TaVO4 (I41md) / r2SCAN+rVV10 / formation energy from the elements: -2.99 eV/atom
trigonal Na₃InCl₆ (P-31c) / GGA-PBE / ρ_calc: 2.45 g/cm³ / formation energy with respect to competing phases: -15 meV/atom / cohesive energy E_c: 3.00 eV/atom
Mn2CrO6 (P42/mnm) / r2SCAN+U / bulk modulus B: 252 GPa
BaZnBr4 (I41/amd) / r2SCAN+rVV10 / computed minimum direct energy gap: 4.38 eV
BaCrS2 (P4/nmm) / r2SCAN+rVV10 / maximum local moment m_max: 3.28 Bohr magnetons / net magnetization: 0.00 T / magnetic energy difference ΔE = E_other − E_FM (lowest-energy other order): -5 meV per magnetic atom
ThNi₅Be₄Si₄ (I4/mcm) / r²SCAN / net spin moment: 0.00 μ_B/atom
CsBaAuC₄ (I4mm) / HSE / net spin moment: 0.00 μ_B/atom
SrZnSn (P6₃/mmc) / r²SCAN / modulus of elasticity in shear: 31 GPa / modulus of elasticity: 76 GPa
Ba₂CuPdO₄ (P2₁/m) / r²SCAN / formation energy from the elements: -1.81 eV/atom
Cu₂Mg(PO₄)₂ (P1) / r²SCAN (remark: the crystal is unstable) / decomposition energy per O₂ released: 2.91 eV per molecule
CsK2CuO2 (I4/mmm) / r²SCAN / atomic volume: 22.4 Å³/atom
Co₂FeTaO₆ (R3) / r2SCAN+U / computed minimum direct energy gap: 2.21 eV
ArCr₂CF₂ (P-3m1) / r2SCAN+rVV10 / atomic volume: 13.3 Å³/atom
Ga₆Al₂S₉ (P3m1) / r2SCAN+rVV10 (remark: the crystal is unstable) / reaction energy for loss of solid sulfur: 1.52 eV per S atom
ilmenite TiSnO₃ / GGA-PBEsol / atomic volume: 15.4 Å³/atom
LuFeO₃ orthoferrite, double counting: following, kelvin: 600 / PBEsol+DMFT at 600 K, paramagnetic / computed paramagnetic-phase band gap from dynamical mean-field theory: 3.3 eV / max. long-lived local moment m_z (DMFT, PM phase): 4.7 Bohr magnetons / highest DMFT-calculated instantaneous local moment along the quantization axis: 4.69 Bohr magnetons; vs measured: LuFeO3 (Pnma): optical gap = 2.06 eV (taking the gap as direct, at an unstated temperature, from a Tauc plot of absorbance, on a powder)